Relaxed structures from a DFT study of Se on O's site in Ga2O3 (R-3c)

They can include metastable forms and reference structures, such as a clean host or a free molecule. Learned potentials proposed many of the starting structures, and made any amorphous part.

A periodic cell (Ga76O113Se), relaxed in r2SCAN:
190
Lattice="7.4783 10.0743 4.4812 12.4638 -1.4392 -4.4812 -4.9855 11.5135 -4.4812" pbc="T T T"
O 8.455 11.572 -7.953
O 8.2 8.488 -7.906
O 5.691 10.2 -7.878
Ga 7.406 10.124 -7.163
Ga 10.18 11.795 -6.541
Ga 7.466 7.209 -6.42
Ga 4.951 11.521 -6.419
O 9.209 4.402 -5.59
O 11.492 5.748 -5.603
O 6.493 5.75 -5.602
O 4.206 7.044 -5.603
O 9.212 6.969 -5.577
O 6.661 8.727 -5.587
O 11.828 8.718 -5.567
O 1.73 8.761 -5.609
O 3.987 10.066 -5.604
Se 9.114 10.075 -5.6
O 1.729 11.386 -5.602
O 6.66 11.413 -5.615
O 11.827 11.437 -5.638
O 4.21 13.089 -5.601
O 9.213 13.178 -5.626
O 6.493 14.381 -5.601
O 11.495 14.409 -5.605
O 9.208 15.741 -5.614
Ga 7.461 4.304 -4.779
Ga 12.483 4.323 -4.784
Ga -0.004 8.643 -4.785
Ga 4.955 8.607 -4.785
Ga 7.47 12.931 -4.784
Ga 2.486 12.951 -4.771
Ga 12.506 12.992 -4.758
Ga 9.971 17.279 -4.77
Ga 10.181 8.355 -4.667
Ga 12.443 1.472 -4.224
Ga 9.943 5.643 -4.177
Ga 4.988 5.752 -4.192
Ga -2.485 10.097 -4.19
Ga 2.498 10.076 -4.197
Ga 12.498 10.087 -4.174
Ga 4.986 14.388 -4.185
Ga 9.968 14.394 -4.19
Ga 12.448 18.684 -4.208
Ga 7.41 10.024 -4.035
O -1.659 11.69 -3.451
O 8.447 -0.004 -3.358
O 10.713 1.306 -3.385
O 8.228 2.993 -3.356
O 13.214 3.035 -3.383
O 5.962 4.31 -3.371
O 10.957 4.278 -3.352
O 3.25 5.624 -3.372
O 13.225 5.63 -3.367
O 0.763 7.325 -3.364
O 3.47 8.63 -3.371
O 0.77 9.939 -3.371
O 3.247 11.646 -3.365
O 13.234 11.653 -3.354
O 10.949 12.934 -3.379
O 0.991 12.968 -3.375
O 5.955 12.955 -3.355
O 3.253 14.267 -3.357
O 8.231 14.265 -3.371
O 13.227 14.264 -3.359
O -1.72 14.386 -3.426
O 5.742 15.956 -3.356
O 10.724 15.955 -3.368
O 8.456 17.267 -3.355
O 13.432 17.262 -3.366
O 10.721 18.574 -3.364
O 8.221 5.595 -3.344
O 10.741 7.205 -3.299
O 5.73 7.312 -3.343
O 13.457 8.627 -3.346
O -1.514 8.655 -3.347
O 5.694 9.943 -3.326
O 10.806 9.9 -3.27
O 8.2 11.662 -3.297
O 15.716 15.961 -3.349
O 8.455 8.574 -3.249
Ga 4.981 2.879 -2.555
Ga 9.963 2.853 -2.526
Ga 14.937 2.995 -2.545
Ga -2.492 7.193 -2.534
Ga 2.508 7.188 -2.544
Ga 7.458 7.158 -2.501
Ga 12.496 7.179 -2.496
Ga 0.034 11.508 -2.548
Ga 4.969 11.536 -2.515
Ga 9.978 11.494 -2.535
Ga 14.961 11.518 -2.527
Ga 2.502 15.834 -2.526
Ga 7.478 15.823 -2.537
Ga 12.459 15.829 -2.535
Ga 9.962 20.143 -2.538
Ga 2.506 4.327 -1.963
Ga 0.04 8.604 -1.968
Ga 17.45 12.938 -1.954
Ga 9.959 17.263 -1.95
Ga 4.982 0.006 -1.947
Ga 7.485 4.305 -1.947
Ga 12.445 4.312 -1.943
Ga 4.98 8.634 -1.934
Ga 9.949 8.63 -1.88
Ga 14.954 8.64 -1.948
Ga 12.458 12.944 -1.943
Ga 2.496 12.969 -1.947
Ga 7.48 12.954 -1.939
Ga 0.021 17.278 -1.945
Ga 4.991 17.271 -1.94
O 1.516 2.898 -1.169
O 4.225 1.593 -1.144
O 6.5 2.877 -1.127
O -0.753 4.195 -1.131
O 4.245 4.208 -1.14
O 9.217 4.182 -1.115
O 1.747 5.892 -1.131
O 6.728 5.876 -1.114
O 11.716 5.87 -1.101
O 16.689 5.887 -1.125
O 4.009 7.196 -1.124
O 8.994 7.176 -1.073
O 13.978 7.201 -1.112
O 1.765 8.501 -1.128
O 6.706 8.502 -1.095
O 11.703 8.482 -1.098
O 16.682 8.503 -1.127
O 4.225 10.209 -1.115
O 9.207 10.211 -1.104
O 14.194 10.201 -1.116
O 1.539 11.521 -1.121
O 6.487 11.519 -1.106
O 11.482 11.512 -1.112
O 16.458 11.509 -1.126
O 4.226 12.83 -1.115
O 9.221 12.824 -1.118
O 14.192 12.816 -1.118
O 1.765 14.543 -1.117
O 6.721 14.522 -1.122
O 11.704 14.514 -1.133
O 4.017 15.839 -1.11
O 8.986 15.827 -1.127
O 1.747 17.147 -1.114
O 6.725 17.141 -1.112
O 4.24 18.84 -1.125
O 6.498 20.151 -1.129
Ga 2.472 1.447 -0.361
Ga 9.977 5.741 -0.276
Ga 4.99 5.766 -0.297
Ga 2.498 10.078 -0.292
Ga 7.465 10.074 -0.287
Ga 12.459 10.067 -0.294
Ga 17.436 10.074 -0.312
Ga 4.988 14.397 -0.295
Ga 9.969 14.391 -0.305
Ga 2.501 18.716 -0.301
Ga 5.019 2.903 0.258
Ga 2.494 7.218 0.281
Ga 7.485 7.192 0.313
Ga 12.461 7.191 0.314
Ga 4.981 11.518 0.299
Ga 9.97 11.518 0.292
Ga 14.948 11.506 0.298
Ga 2.51 15.842 0.303
Ga 7.477 15.833 0.289
O 5.754 4.459 1.118
O 3.488 5.8 1.11
O 8.462 5.752 1.136
O 5.747 7.067 1.126
O 10.731 7.059 1.134
O 3.254 8.773 1.117
O 8.232 8.767 1.123
O 13.216 8.764 1.123
O 5.961 10.078 1.119
O 10.948 10.073 1.119
O 3.248 11.391 1.124
O 8.232 11.385 1.114
O 13.214 11.379 1.118
O 5.742 13.091 1.115
O 10.728 13.087 1.108
O 3.477 14.394 1.123
O 8.457 14.401 1.105
O 5.745 15.706 1.124
Ga 4.986 8.639 1.94
Ga 9.968 8.63 1.946
Ga 7.484 12.958 1.925
Ga 7.467 10.077 2.524
O 6.488 8.635 3.349
O 9.208 9.94 3.341
O 6.704 11.647 3.333

A periodic cell (Ga76O113Se, charge +2), relaxed in r2SCAN with forces of up to 0.16 eV/Å left:
190
Lattice="7.4783 10.0743 4.4812 12.4638 -1.4392 -4.4812 -4.9855 11.5135 -4.4812" pbc="T T T"
O 8.359 11.564 -8.059
O 8.189 8.486 -7.925
O 5.654 10.209 -7.891
Ga 7.373 10.147 -7.244
Ga 7.497 7.215 -6.43
Ga 4.969 11.53 -6.438
Se 9.496 10.065 -6.164
Ga 10.409 12.14 -6.175
O 9.219 4.44 -5.595
O 6.509 5.779 -5.598
O 11.497 5.762 -5.594
O 9.242 7.038 -5.587
O 4.234 7.071 -5.614
O 1.746 8.777 -5.606
O 6.77 8.813 -5.611
O 4.015 10.083 -5.614
O 1.729 11.389 -5.595
O 6.767 11.357 -5.646
O 11.972 11.451 -5.558
O 4.233 13.083 -5.591
O 9.151 13.282 -5.587
O 11.49 14.346 -5.618
O 6.49 14.391 -5.602
O 9.214 15.765 -5.624
O 11.876 8.714 -5.516
Ga 7.479 4.33 -4.77
Ga 12.488 4.34 -4.788
Ga 0.019 8.637 -4.781
Ga 4.979 8.63 -4.804
Ga 2.492 12.948 -4.774
Ga 7.443 12.944 -4.778
Ga 9.972 17.297 -4.778
Ga 12.614 13.041 -4.668
Ga 10.169 8.432 -4.618
Ga 12.392 1.501 -4.257
Ga -2.527 9.954 -4.3
Ga 9.967 5.682 -4.182
Ga 5.001 5.772 -4.187
Ga 2.513 10.08 -4.2
Ga 4.986 14.399 -4.186
Ga 9.967 14.436 -4.157
Ga 12.431 18.688 -4.226
Ga 7.362 10.039 -4.118
Ga 12.561 10.088 -4.102
O 8.309 11.571 -3.506
O 8.44 0.015 -3.359
O 10.7 1.31 -3.369
O 13.19 3.042 -3.393
O 5.966 4.333 -3.358
O 10.957 4.299 -3.35
O 3.264 5.633 -3.379
O 8.238 5.629 -3.359
O 13.238 5.635 -3.368
O 0.775 7.333 -3.367
O 5.766 7.351 -3.387
O -1.503 8.623 -3.363
O 3.486 8.637 -3.379
O 8.503 8.658 -3.413
O 0.775 9.942 -3.365
O 5.686 9.958 -3.356
O 3.247 11.652 -3.362
O 5.985 12.939 -3.375
O 10.96 12.945 -3.401
O -1.761 14.327 -3.37
O 3.247 14.263 -3.366
O 5.747 15.962 -3.365
O 10.745 15.973 -3.369
O 15.732 15.985 -3.355
O 8.465 17.268 -3.359
O 13.437 17.288 -3.362
O 10.716 18.586 -3.367
O 8.227 3.016 -3.344
O 10.752 7.238 -3.284
O 13.488 8.626 -3.32
O 10.799 9.923 -3.339
O 13.266 11.67 -3.299
O 0.961 12.94 -3.349
O 8.23 14.252 -3.347
O 13.274 14.289 -3.328
O -1.831 11.415 -3.144
Ga 14.891 3.06 -2.596
Ga 2.521 7.201 -2.556
Ga 4.98 2.904 -2.539
Ga 9.96 2.875 -2.529
Ga -2.476 7.194 -2.528
Ga 7.498 7.204 -2.549
Ga 12.511 7.178 -2.493
Ga 4.972 11.536 -2.515
Ga 9.994 11.506 -2.539
Ga 14.997 11.53 -2.497
Ga 2.505 15.844 -2.542
Ga 7.482 15.836 -2.535
Ga 12.477 15.851 -2.525
Ga 9.961 20.161 -2.545
Ga 0.135 11.466 -2.446
Ga 2.501 4.347 -1.986
Ga 0.049 8.598 -1.957
Ga 17.455 12.963 -1.962
Ga 0.009 17.26 -1.963
Ga 5.001 17.265 -1.965
Ga 9.97 17.283 -1.952
Ga 4.969 0.016 -1.922
Ga 7.476 4.314 -1.943
Ga 12.434 4.329 -1.94
Ga 4.991 8.635 -1.949
Ga 9.996 8.646 -1.874
Ga 14.96 8.653 -1.936
Ga 2.526 12.98 -1.942
Ga 7.481 12.983 -1.943
Ga 12.477 12.952 -1.895
O 1.495 2.939 -1.19
O 6.743 8.516 -1.158
O 6.53 11.521 -1.158
O 9.224 12.819 -1.16
O 4.202 18.82 -1.168
O 6.479 2.866 -1.118
O -0.758 4.219 -1.142
O 4.226 4.181 -1.125
O 9.212 4.188 -1.117
O 1.753 5.903 -1.137
O 6.733 5.891 -1.134
O 11.715 5.887 -1.101
O 16.694 5.873 -1.134
O 4.03 7.192 -1.142
O 8.993 7.205 -1.131
O 13.98 7.216 -1.104
O 1.784 8.511 -1.132
O 11.724 8.507 -1.1
O 16.684 8.499 -1.138
O 4.259 10.213 -1.119
O 9.22 10.215 -1.136
O 14.206 10.218 -1.093
O 1.594 11.524 -1.086
O 11.487 11.512 -1.115
O 16.467 11.54 -1.117
O 4.256 12.835 -1.126
O 14.205 12.836 -1.084
O 6.727 14.539 -1.127
O 11.714 14.528 -1.133
O 1.81 14.552 -1.109
O 4.028 15.847 -1.121
O 9.002 15.841 -1.136
O 1.733 17.137 -1.122
O 6.734 17.153 -1.128
O 6.489 20.153 -1.1
O 4.162 1.533 -1.026
Ga 2.37 1.498 -0.342
Ga 5.003 5.756 -0.316
Ga 9.969 5.757 -0.3
Ga 2.542 10.068 -0.281
Ga 7.479 10.081 -0.306
Ga 12.475 10.077 -0.27
Ga 17.417 10.081 -0.33
Ga 5.002 14.405 -0.297
Ga 9.973 14.4 -0.319
Ga 2.455 18.708 -0.32
Ga 4.993 2.874 0.275
Ga 2.503 7.232 0.261
Ga 7.479 7.197 0.282
Ga 12.47 7.197 0.318
Ga 4.994 11.525 0.3
Ga 9.977 11.524 0.289
Ga 14.939 11.529 0.323
Ga 7.487 15.845 0.283
Ga 2.561 15.86 0.304
O 5.743 4.442 1.114
O 3.496 5.801 1.092
O 8.462 5.76 1.104
O 5.752 7.064 1.108
O 10.727 7.072 1.115
O 3.266 8.77 1.11
O 8.234 8.772 1.097
O 13.204 8.773 1.142
O 5.975 10.074 1.088
O 10.949 10.087 1.123
O 3.269 11.399 1.137
O 8.244 11.389 1.101
O 5.751 13.099 1.094
O 10.736 13.087 1.104
O 3.495 14.404 1.128
O 8.468 14.403 1.079
O 5.757 15.713 1.117
O 13.196 11.396 1.155
Ga 4.995 8.637 1.923
Ga 9.964 8.645 1.901
Ga 7.484 12.967 1.9
Ga 7.467 10.088 2.511
O 6.485 8.646 3.336
O 6.669 11.661 3.284
O 9.217 9.934 3.351

A periodic cell (Ga76O113Se, charge +4), relaxed in r2SCAN:
190
Lattice="7.4783 10.0743 4.4812 12.4638 -1.4392 -4.4812 -4.9855 11.5135 -4.4812" pbc="T T T"
Ga 7.473 10.085 -8.369
O 8.278 8.484 -7.879
O 5.686 10.174 -7.878
O 8.472 11.585 -7.889
Ga 10.046 11.652 -6.582
Ga 7.483 7.153 -6.517
Ga 4.937 11.498 -6.494
O 6.625 8.73 -5.714
O 6.71 11.491 -5.671
O 9.202 4.454 -5.607
O 6.506 5.772 -5.61
O 11.457 5.758 -5.599
O 4.236 7.082 -5.607
O 9.18 7.124 -5.603
O 1.73 8.774 -5.607
O 11.68 8.75 -5.605
O 4.016 10.079 -5.6
O 1.727 11.384 -5.608
O 11.662 11.39 -5.61
O 9.192 13.02 -5.591
O 4.233 13.054 -5.602
O 6.492 14.382 -5.601
O 11.469 14.386 -5.617
O 9.212 15.681 -5.607
Se 7.714 10.067 -5.359
Ga 7.457 4.313 -4.778
Ga 12.467 4.333 -4.789
Ga 0.002 8.627 -4.792
Ga 2.49 12.947 -4.778
Ga 12.459 12.957 -4.774
Ga 9.951 17.258 -4.781
Ga 4.924 8.641 -4.718
Ga 7.479 13.027 -4.704
Ga 10.108 8.435 -4.621
Ga 12.428 1.526 -4.184
Ga 9.966 5.66 -4.175
Ga 4.987 5.768 -4.195
Ga -2.431 10.042 -4.182
Ga 2.458 10.086 -4.194
Ga 12.453 10.081 -4.193
Ga 4.974 14.383 -4.185
Ga 9.99 14.405 -4.184
Ga 12.397 18.653 -4.182
O 8.429 -0.02 -3.381
O 10.699 1.291 -3.379
O 8.218 2.988 -3.36
O 13.233 3.027 -3.363
O 5.969 4.333 -3.359
O 10.957 4.264 -3.366
O 3.253 5.646 -3.365
O 8.239 5.584 -3.358
O 13.215 5.611 -3.368
O 0.746 7.333 -3.369
O 5.733 7.345 -3.367
O -1.509 8.609 -3.363
O 13.407 8.632 -3.361
O 3.443 8.652 -3.351
O 10.664 9.926 -3.442
O 0.721 9.953 -3.372
O 3.205 11.648 -3.356
O 13.191 11.641 -3.36
O 0.952 12.965 -3.361
O 5.975 12.959 -3.353
O 10.967 12.973 -3.361
O 3.241 14.244 -3.356
O -1.742 14.33 -3.415
O 13.228 14.261 -3.365
O 5.744 15.942 -3.355
O 10.738 15.973 -3.375
O 15.734 15.953 -3.38
O 8.464 17.267 -3.368
O 13.455 17.251 -3.393
O 10.693 18.579 -3.364
O 10.737 7.222 -3.3
O 8.507 8.508 -3.282
O 5.66 9.972 -3.314
O -1.788 11.655 -3.309
O 8.291 11.714 -3.284
O 8.255 14.28 -3.349
Ga 7.482 10.055 -2.873
Ga 9.949 2.849 -2.527
Ga 4.99 2.897 -2.541
Ga 14.963 2.946 -2.544
Ga 7.443 7.09 -2.527
Ga -2.48 7.17 -2.542
Ga 2.471 7.197 -2.545
Ga 12.496 7.162 -2.514
Ga -0.008 11.52 -2.539
Ga 10.045 11.54 -2.53
Ga 14.929 11.514 -2.531
Ga 4.918 11.573 -2.538
Ga 2.493 15.81 -2.529
Ga 7.483 15.85 -2.536
Ga 12.465 15.827 -2.539
Ga 9.937 20.143 -2.534
Ga 4.983 0.012 -1.953
Ga 2.508 4.345 -1.956
Ga 12.446 4.306 -1.951
Ga -0.002 8.629 -1.966
Ga 14.93 8.643 -1.95
Ga 17.428 12.944 -1.951
Ga 0.006 17.263 -1.952
Ga 7.479 4.287 -1.942
Ga 9.97 8.547 -1.853
Ga 4.914 8.655 -1.914
Ga 2.464 12.955 -1.945
Ga 7.518 13.003 -1.899
Ga 12.469 12.968 -1.946
Ga 4.985 17.244 -1.945
Ga 9.975 17.27 -1.948
O 6.745 8.63 -1.255
O 1.485 2.908 -1.17
O 16.68 8.483 -1.157
O 9.099 10.158 -1.245
O 6.578 11.441 -1.232
O 4.243 18.844 -1.155
O 4.222 1.569 -1.127
O 6.49 2.872 -1.12
O -0.767 4.168 -1.13
O 4.235 4.198 -1.123
O 9.208 4.164 -1.116
O 1.733 5.896 -1.128
O 6.716 5.899 -1.113
O 11.713 5.87 -1.113
O 16.706 5.893 -1.131
O 8.967 7.147 -1.055
O 3.998 7.205 -1.115
O 13.968 7.193 -1.121
O 1.72 8.51 -1.131
O 11.697 8.504 -1.118
O 4.202 10.231 -1.082
O 14.182 10.204 -1.114
O 1.474 11.52 -1.121
O 11.457 11.489 -1.133
O 16.453 11.51 -1.134
O 4.236 12.816 -1.116
O 9.242 12.827 -1.072
O 14.187 12.818 -1.118
O 1.728 14.516 -1.116
O 6.722 14.525 -1.107
O 11.716 14.531 -1.123
O 3.999 15.82 -1.109
O 8.99 15.84 -1.13
O 1.734 17.129 -1.135
O 6.718 17.14 -1.124
O 6.466 20.175 -1.114
Ga 2.499 1.509 -0.38
Ga 9.989 5.71 -0.279
Ga 4.973 5.767 -0.296
Ga 2.448 10.075 -0.291
Ga 12.458 10.063 -0.289
Ga 17.377 10.067 -0.329
Ga 4.986 14.395 -0.291
Ga 9.985 14.428 -0.292
Ga 2.515 18.657 -0.342
Ga 7.466 10.077 -0.185
Ga 5.012 2.907 0.281
Ga 7.507 7.137 0.323
Ga 2.476 7.205 0.279
Ga 12.465 7.18 0.301
Ga 4.916 11.513 0.305
Ga 14.925 11.513 0.298
Ga 9.993 11.57 0.311
Ga 2.497 15.805 0.297
Ga 7.478 15.842 0.286
O 5.747 4.473 1.116
O 8.468 5.724 1.144
O 3.493 5.795 1.118
O 10.736 7.045 1.115
O 5.771 7.125 1.117
O 3.211 8.77 1.108
O 8.234 8.756 1.114
O 13.181 8.769 1.126
O 5.944 10.074 1.116
O 10.878 10.076 1.117
O 3.207 11.386 1.128
O 8.232 11.396 1.117
O 13.183 11.381 1.115
O 5.764 13.025 1.122
O 10.74 13.106 1.131
O 3.479 14.372 1.122
O 8.469 14.421 1.105
O 5.745 15.672 1.126
Ga 4.919 8.636 1.93
Ga 9.989 8.586 1.933
Ga 7.502 13.01 1.92
Ga 7.466 10.075 2.407
O 6.582 8.714 3.469
O 9.096 9.986 3.472
O 6.745 11.517 3.487

A periodic cell (Ga76O113Se, charge +1, atomic moments summing to 0.8 μB), relaxed in r2SCAN with forces of up to 0.27 eV/Å left:
190
Lattice="7.4783 10.0743 4.4812 12.4638 -1.4392 -4.4812 -4.9855 11.5135 -4.4812" pbc="T T T"
O 8.441 11.579 -7.953
O 8.207 8.514 -7.877
O 5.665 10.204 -7.879
Ga 7.376 10.152 -7.201
Ga 10.242 11.892 -6.479
Ga 7.473 7.212 -6.411
Ga 4.948 11.519 -6.422
Se 9.224 10.047 -5.734
O 9.207 4.417 -5.594
O 6.493 5.759 -5.599
O 11.488 5.753 -5.591
O 4.209 7.047 -5.606
O 9.218 6.995 -5.568
O 1.731 8.763 -5.604
O 6.679 8.759 -5.579
O 3.989 10.069 -5.604
O 1.729 11.385 -5.598
O 6.692 11.374 -5.618
O 11.854 11.45 -5.623
O 4.22 13.083 -5.593
O 9.206 13.198 -5.62
O 6.495 14.378 -5.599
O 11.493 14.403 -5.611
O 9.208 15.742 -5.606
O 11.821 8.717 -5.547
Ga 7.461 4.311 -4.775
Ga 12.482 4.325 -4.784
Ga -0.001 8.638 -4.78
Ga 4.939 8.606 -4.783
Ga 2.488 12.949 -4.771
Ga 7.47 12.931 -4.793
Ga 9.97 17.282 -4.768
Ga 12.525 13.007 -4.739
Ga 10.184 8.357 -4.609
Ga 12.434 1.482 -4.231
Ga 9.95 5.64 -4.174
Ga 4.986 5.754 -4.186
Ga -2.49 10.069 -4.214
Ga 2.492 10.076 -4.192
Ga 12.514 10.086 -4.161
Ga 4.99 14.386 -4.181
Ga 9.973 14.403 -4.181
Ga 12.437 18.685 -4.214
Ga 7.351 9.999 -4.087
O 8.441 0.003 -3.357
O 10.714 1.3 -3.37
O 8.229 3 -3.355
O 13.212 3.036 -3.381
O 5.963 4.315 -3.366
O 10.958 4.275 -3.351
O 3.247 5.625 -3.373
O 13.23 5.628 -3.36
O 0.759 7.326 -3.362
O 5.735 7.322 -3.353
O 3.463 8.629 -3.369
O 0.764 9.939 -3.364
O -1.698 11.647 -3.379
O 3.24 11.646 -3.36
O 8.251 11.583 -3.418
O 5.973 12.937 -3.363
O 10.952 12.937 -3.38
O 0.982 12.965 -3.369
O 8.232 14.241 -3.364
O 3.255 14.264 -3.358
O 13.236 14.272 -3.351
O -1.727 14.395 -3.432
O 5.742 15.953 -3.355
O 10.728 15.96 -3.365
O 8.456 17.262 -3.351
O 13.438 17.279 -3.356
O 10.717 18.576 -3.361
O 8.224 5.606 -3.348
O 10.74 7.194 -3.267
O -1.515 8.65 -3.345
O 8.467 8.604 -3.319
O 13.458 8.625 -3.337
O 5.669 9.942 -3.331
O 10.797 9.897 -3.295
O 13.237 11.656 -3.343
O 15.716 15.979 -3.347
Ga 4.978 2.884 -2.55
Ga 14.931 3.026 -2.554
Ga 9.961 2.854 -2.525
Ga -2.489 7.197 -2.527
Ga 2.502 7.188 -2.545
Ga 7.469 7.174 -2.516
Ga 12.504 7.174 -2.488
Ga 0.047 11.501 -2.529
Ga 4.961 11.533 -2.512
Ga 9.987 11.492 -2.535
Ga 14.965 11.522 -2.522
Ga 2.506 15.836 -2.53
Ga 7.476 15.819 -2.534
Ga 12.463 15.836 -2.532
Ga 9.959 20.147 -2.537
Ga 2.501 4.329 -1.965
Ga 0.035 8.606 -1.961
Ga 17.449 12.948 -1.957
Ga 4.98 0.006 -1.939
Ga 7.482 4.309 -1.946
Ga 12.443 4.315 -1.939
Ga 4.976 8.631 -1.933
Ga 9.965 8.637 -1.857
Ga 14.953 8.645 -1.944
Ga 12.461 12.947 -1.932
Ga 2.497 12.971 -1.944
Ga 7.473 12.96 -1.949
Ga 0.02 17.279 -1.95
Ga 4.991 17.273 -1.942
Ga 9.956 17.266 -1.947
O 1.508 2.903 -1.166
O 4.213 1.576 -1.113
O 6.498 2.873 -1.128
O -0.756 4.2 -1.134
O 4.244 4.203 -1.143
O 9.218 4.181 -1.116
O 1.747 5.893 -1.13
O 6.73 5.881 -1.117
O 11.717 5.87 -1.091
O 16.69 5.887 -1.125
O 4.01 7.195 -1.126
O 8.988 7.186 -1.096
O 13.979 7.206 -1.104
O 1.762 8.502 -1.126
O 6.717 8.506 -1.118
O 11.71 8.489 -1.093
O 16.682 8.504 -1.131
O 4.231 10.209 -1.111
O 9.206 10.212 -1.113
O 14.197 10.207 -1.11
O 1.54 11.519 -1.113
O 6.503 11.515 -1.134
O 11.48 11.51 -1.114
O 16.459 11.521 -1.124
O 4.231 12.831 -1.118
O 9.212 12.813 -1.145
O 14.193 12.821 -1.11
O 1.774 14.547 -1.114
O 6.718 14.524 -1.123
O 11.703 14.515 -1.128
O 4.016 15.844 -1.111
O 8.984 15.826 -1.129
O 1.744 17.149 -1.114
O 6.723 17.143 -1.115
O 4.229 18.843 -1.122
O 6.494 20.149 -1.121
Ga 2.453 1.455 -0.347
Ga 9.973 5.744 -0.281
Ga 4.993 5.766 -0.304
Ga 2.503 10.074 -0.288
Ga 7.465 10.076 -0.293
Ga 12.465 10.071 -0.284
Ga 17.425 10.081 -0.318
Ga 4.987 14.4 -0.295
Ga 9.963 14.388 -0.31
Ga 2.487 18.717 -0.3
Ga 5.023 2.903 0.258
Ga 2.493 7.225 0.278
Ga 7.481 7.194 0.306
Ga 12.462 7.189 0.322
Ga 4.978 11.52 0.3
Ga 9.969 11.516 0.295
Ga 14.943 11.513 0.304
Ga 2.518 15.849 0.305
Ga 7.476 15.835 0.291
O 5.755 4.46 1.116
O 3.493 5.808 1.106
O 8.464 5.757 1.128
O 5.749 7.074 1.123
O 10.725 7.063 1.131
O 3.253 8.775 1.118
O 8.231 8.769 1.117
O 13.211 8.765 1.132
O 5.963 10.08 1.11
O 10.945 10.076 1.122
O 3.247 11.395 1.127
O 8.231 11.386 1.11
O 13.207 11.384 1.127
O 5.741 13.09 1.111
O 10.725 13.086 1.105
O 3.478 14.399 1.124
O 8.458 14.397 1.099
O 5.743 15.709 1.124
Ga 4.985 8.642 1.936
Ga 9.965 8.636 1.939
Ga 7.48 12.959 1.922
Ga 7.466 10.082 2.52
O 9.206 9.943 3.349
O 6.696 11.65 3.331
O 6.491 8.643 3.355
